GaInO3 (space group R3c), +1.5% biaxial strain in the (0001) plane by CHGNet 0.3.0+D3(BJ) (machine-learned potential) → atomic volume 11.3 Å³/atom [experimental value: unstrained GaInO3 (P63/mmc): volume 11.42 Å³/atom (diffraction)]